First-principles data

Crystal & Space group & System & Method & Remark & Result & expt. \\
\hline
monoclinic Ga3 In1 P3 Sb1 & Pm, no. 6 & [010]–[100] shear strain: +6.75% & r²SCAN & - & ΔE vs. the undeformed cell 14.10 meV/atom; shear stress τ 2.818 GPa & - \\
rhombohedral Co1 Ge2 Pt1 Si2 & R-3m, no. 166 & - & PET-OMat-S (machine-learned potential) & - & C44 33.91 GPa; VRH Poisson's ratio 0.384; longitudinal acoustic velocity (polycrystalline average) 4.601 km s⁻¹; polycrystalline transverse sound velocity 1.997 km s⁻¹; elastic Debye temperature θD 268.4 K & - \\
Zn5S4Te & R3m & at 3 GPa & r²SCAN & - & volume 20.4 Å³ per atom & - \\
trigonal Au1 La1 Sb2 Zn1 & P3m1, no. 156 & - & PET-OMat-S (machine-learned potential) & - & volume 28.5 Å³ per atom & - \\
tetragonal Cs1 Cu1 I2 & P4/nmm, no. 129 & - & PBEsol & - & C11 25.63 GPa; C12 29.40 GPa; C13 5.52 GPa; C33 29.40 GPa; C44 2.14 GPa & - \\
tetragonal Al2 Mg1 Se4 & I-42m, no. 121 & - & r2SCAN+D3(BJ)-ATM & - & static dielectric constant κ 7.4 & - \\
orthorhombic Cu1 Pt1 Zr4 & Cmmm, no. 65 & - & HSE06 & - & E_f -0.47 eV per atom & - \\
trigonal Si3 Sn1 & P-3m1, no. 164 & +4.5% [0001] uniaxial strain & PBEsol & without LO-TO splitting & maximum zone-center phonon frequency (no LO-TO splitting) 435 cm-1 & - \\
tetragonal Br1 Cs4 I1 O1 & I4mm, no. 107 & - & MGGAC & doubtful & harmonic average of the effective mass of holes over crystal directions 1.201 mₑ & - \\
tetragonal O2 Pb1 & I41/amd, no. 141 & - & PBEsol & - & C33 130.3 GPa; C44 16.36 GPa; VRH Poisson's ratio 0.392; longitudinal acoustic velocity (polycrystalline average) 4.106 km s⁻¹; polycrystalline transverse sound velocity 1.728 km s⁻¹; elastic Debye temperature θD 230.0 K & - \\
tetragonal Ag2 Ga1 Sc1 & P4/mmm, no. 123 & - & SCAN & - & volume 18.2 Å³ per atom & - \\
tetragonal Al1 Pt2 Si1 Sr1 & I-4m2, no. 119 & - & PBEsol & - & near-Fermi-level density of states (DOS, window half-width ≈ 0.2 eV) 0.466 states/eV per atom; free-carrier plasma energy averaged over all directions 5.564 eV; free-carrier plasma energy in the ab plane 6.370 eV; intraband plasma energy for polarisation parallel to the c axis 3.425 eV; orientation-averaged ρλ product 11.43 10⁻¹⁶ Ω m²; product of resistivity and electron mean free path in the ab plane 8.763 10⁻¹⁶ Ω m² & - \\
triclinic Ag2 Al1 In1 S3 Se1 & P1, no. 1 & - & LDA & - & volume 22.2 Å³ per atom & - \\
monoclinic HfO2 & - & +2% [001] uniaxial strain & PBEsol & - & volume 11.4 Å³ per atom & unstrained HfO2 (P21/c): volume 11.53 Å³/atom (diffraction) \\
K2ZnGeCl6 & R3 & +1.5% biaxial strain in the (10-10) plane & PET-OMAD-S (machine-learned potential) & - & volume 31.1 Å³ per atom & - \\
tetragonal Al8 Co1 Cr2 Fe1 & I4/mmm, no. 139 & - & PET-OMat-S (machine-learned potential) & not the ground state; without LO-TO splitting & maximum zone-center phonon frequency (no LO-TO splitting) 409 cm-1 & - \\
K2SrNi2S4 & C2/m & - & r²SCAN & - & net spin moment 0.41 Bohr magnetons per atom & - \\
LiCa2AgBr6 & R3 & - & HSE06 & - & calculated band gap 4.63 eV & - \\
tetragonal Al2 Ga1 In1 Sb4 & I-4, no. 82 & - & LDA & - & bulk modulus B0 54 GPa & - \\
cubic Ge1 Mg6 O8 & Fm-3m, no. 225 & under 12 GPa & PET-OMat-S (machine-learned potential) & - & volume 9.5 Å³ per atom & - \\
trigonal Ca1 O6 Te1 Ti1 & P312, no. 149 & - & DD-r2SCANH & - & calculated band gap 5.45 eV & - \\
trigonal Hf2 Pt1 S6 & P-3m1, no. 164 & -2% [11-20] uniaxial strain & rVV10 & - & ΔE vs. the undeformed cell 3.827 meV/atom; uniaxial stress (tension positive) -2.857 GPa & - \\
orthorhombic O8 Si2 Ti1 Zr1 & Immm, no. 71 & keeping the ZrTiGe2O8 lattice & GW (G0W0@PBE) & - & calculated lowest direct bandgap 2.873 eV & - \\
cubic Ag1 Cu1 La1 Sr1 & F-43m, no. 216 & - & MGGAC & - & near-Fermi-level density of states (DOS, window half-width ≈ 0.2 eV) 0.768 states/eV per atom; average Fermi velocity 4.164 10⁵ m/s & - \\